Hg2NpO4 (space group C2/m, monoclinic) by harmonic phonons (r2SCAN+U+rVV10, with PBEsol+U's Born charges) -> softest zone-centre optic mode frequency (r²SCAN+U, negative when imaginary) 43 1/cm, highest zone-centre mode frequency from r²SCAN+U, neglecting LO–TO splitting 646 1/cm, wavenumber of the softest cell-doubling mode from r²SCAN+U (negative when imaginary) -203 1/cm, frequency of the most unstable phonon mode from r²SCAN+U (negative, or 0 if all modes are stable) -203 1/cm, maximum phonon frequency ω_max calculated with r²SCAN+U 802 1/cm
NiTeO3 (space group Pnma, orthorhombic) by harmonic phonons (r2SCAN+U, with PBEsol+U's Born charges) -> softest zone-centre optic mode frequency (r²SCAN+U, negative when imaginary) 100 1/cm, highest zone-centre mode frequency from r²SCAN+U, neglecting LO–TO splitting 696 1/cm, wavenumber of the softest cell-doubling mode from r²SCAN+U (negative when imaginary) 64 1/cm, frequency of the most unstable phonon mode from r²SCAN+U (negative, or 0 if all modes are stable) 0 1/cm, maximum phonon frequency ω_max calculated with r²SCAN+U 719 1/cm, r²SCAN+U mean phonon frequency ⟨ω⟩ 327 1/cm
DyFeO3 (space group Pnma, orthorhombic) by harmonic phonons (r2SCAN+U, with PBEsol+U's Born charges) -> softest zone-centre optic mode frequency (r²SCAN+U, negative when imaginary) 80 1/cm, highest zone-centre mode frequency from r²SCAN+U, neglecting LO–TO splitting 654 1/cm, wavenumber of the softest cell-doubling mode from r²SCAN+U (negative when imaginary) 67 1/cm, frequency of the most unstable phonon mode from r²SCAN+U (negative, or 0 if all modes are stable) 0 1/cm, maximum phonon frequency ω_max calculated with r²SCAN+U 655 1/cm, r²SCAN+U mean phonon frequency ⟨ω⟩ 330 1/cm; vs expt.: highest zone-centre phonon = 639 cm⁻¹ (orthorhombic perovskite, Pnma setting, Raman measurement quoted from earlier work)
In3CrF6 (space group Pmn21, orthorhombic) by harmonic phonons (r2SCAN+U, with PBEsol+U's Born charges) -> softest zone-centre optic mode frequency (r²SCAN+U, negative when imaginary) 21 1/cm, highest zone-centre mode frequency from r²SCAN+U, neglecting LO–TO splitting 532 1/cm, wavenumber of the softest cell-doubling mode from r²SCAN+U (negative when imaginary) 15 1/cm, frequency of the most unstable phonon mode from r²SCAN+U (negative, or 0 if all modes are stable) 0 1/cm, maximum phonon frequency ω_max calculated with r²SCAN+U 547 1/cm, r²SCAN+U mean phonon frequency ⟨ω⟩ 210 1/cm
Cr2Ta2O11 (space group R-3m, rhombohedral) by r2SCAN+U+rVV10, harmonic -> softest zone-centre optic mode frequency (r²SCAN+U, negative when imaginary) -29 1/cm, highest zone-centre mode frequency from r²SCAN+U, neglecting LO–TO splitting 1091 1/cm, wavenumber of the softest cell-doubling mode from r²SCAN+U (negative when imaginary) -55 1/cm, frequency of the most unstable phonon mode from r²SCAN+U (negative, or 0 if all modes are stable) -55 1/cm, maximum phonon frequency ω_max calculated with r²SCAN+U 1102 1/cm
Ba7Ca2Mn5O20 (space group R-3m) by harmonic phonons (r2SCAN+U, with PBEsol+U's Born charges) -> softest zone-centre optic mode frequency (r²SCAN+U, negative when imaginary) -29 1/cm, highest zone-centre mode frequency from r²SCAN+U, neglecting LO–TO splitting 882 1/cm, wavenumber of the softest cell-doubling mode from r²SCAN+U (negative when imaginary) -29 1/cm, frequency of the most unstable phonon mode from r²SCAN+U (negative, or 0 if all modes are stable) -29 1/cm, maximum phonon frequency ω_max calculated with r²SCAN+U 901 1/cm
Sc3VO6 (space group R-3, rhombohedral) by harmonic phonons (r2SCAN+U, with PBEsol+U's Born charges) -> softest zone-centre optic mode frequency (r²SCAN+U, negative when imaginary) 150 1/cm, highest zone-centre mode frequency from r²SCAN+U, neglecting LO–TO splitting 697 1/cm, wavenumber of the softest cell-doubling mode from r²SCAN+U (negative when imaginary) 105 1/cm, frequency of the most unstable phonon mode from r²SCAN+U (negative, or 0 if all modes are stable) 0 1/cm, maximum phonon frequency ω_max calculated with r²SCAN+U 720 1/cm, r²SCAN+U mean phonon frequency ⟨ω⟩ 371 1/cm
Ni2SiO4 (space group Fd-3m, cubic) by harmonic phonons (r2SCAN+U, with PBEsol+U's Born charges) -> softest zone-centre optic mode frequency (r²SCAN+U, negative when imaginary) 168 1/cm, highest zone-centre mode frequency from r²SCAN+U, neglecting LO–TO splitting 838 1/cm, wavenumber of the softest cell-doubling mode from r²SCAN+U (negative when imaginary) 141 1/cm, frequency of the most unstable phonon mode from r²SCAN+U (negative, or 0 if all modes are stable) 0 1/cm, maximum phonon frequency ω_max calculated with r²SCAN+U 944 1/cm, r²SCAN+U mean phonon frequency ⟨ω⟩ 440 1/cm; vs expt.: highest zone-centre phonon = 849 cm⁻¹ (spinel, Raman)
CaV3O8 (space group C2/m, monoclinic) by harmonic phonons (r2SCAN+U, with PBEsol+U's Born charges) -> softest zone-centre optic mode frequency (r²SCAN+U, negative when imaginary) 88 1/cm, highest zone-centre mode frequency from r²SCAN+U, neglecting LO–TO splitting 975 1/cm, wavenumber of the softest cell-doubling mode from r²SCAN+U (negative when imaginary) -32 1/cm, frequency of the most unstable phonon mode from r²SCAN+U (negative, or 0 if all modes are stable) -32 1/cm, maximum phonon frequency ω_max calculated with r²SCAN+U 1009 1/cm
KV3O7 (space group Pmmn, orthorhombic) by harmonic phonons (r2SCAN+U, with PBEsol+U's Born charges) -> softest zone-centre optic mode frequency (r²SCAN+U, negative when imaginary) 68 1/cm, highest zone-centre mode frequency from r²SCAN+U, neglecting LO–TO splitting 1072 1/cm, wavenumber of the softest cell-doubling mode from r²SCAN+U (negative when imaginary) 26 1/cm, frequency of the most unstable phonon mode from r²SCAN+U (negative, or 0 if all modes are stable) 0 1/cm, maximum phonon frequency ω_max calculated with r²SCAN+U 1086 1/cm, r²SCAN+U mean phonon frequency ⟨ω⟩ 389 1/cm
melilite-type Ca2CoSi2O7 by harmonic phonons (r2SCAN+U, with PBEsol+U's Born charges) -> softest zone-centre optic mode frequency (r²SCAN+U, negative when imaginary) 47 1/cm, highest zone-centre mode frequency from r²SCAN+U, neglecting LO–TO splitting 1028 1/cm, wavenumber of the softest cell-doubling mode from r²SCAN+U (negative when imaginary) -29 1/cm, frequency of the most unstable phonon mode from r²SCAN+U (negative, or 0 if all modes are stable) -29 1/cm, maximum phonon frequency ω_max calculated with r²SCAN+U 1083 1/cm
MoP2O7 (space group Pa-3, cubic) by harmonic phonons (r2SCAN+U, with PBEsol+U's Born charges) -> softest zone-centre optic mode frequency (r²SCAN+U, negative when imaginary) -191 1/cm, highest zone-centre mode frequency from r²SCAN+U, neglecting LO–TO splitting 1288 1/cm, wavenumber of the softest cell-doubling mode from r²SCAN+U (negative when imaginary) -253 1/cm, frequency of the most unstable phonon mode from r²SCAN+U (negative, or 0 if all modes are stable) -253 1/cm, maximum phonon frequency ω_max calculated with r²SCAN+U 1293 1/cm
SnVO4 (space group Cmmm) by harmonic phonons (r2SCAN+U, with PBEsol+U's Born charges) -> softest zone-centre optic mode frequency (r²SCAN+U, negative when imaginary) 108 1/cm, highest zone-centre mode frequency from r²SCAN+U, neglecting LO–TO splitting 789 1/cm, wavenumber of the softest cell-doubling mode from r²SCAN+U (negative when imaginary) 78 1/cm, frequency of the most unstable phonon mode from r²SCAN+U (negative, or 0 if all modes are stable) 0 1/cm, maximum phonon frequency ω_max calculated with r²SCAN+U 809 1/cm, r²SCAN+U mean phonon frequency ⟨ω⟩ 393 1/cm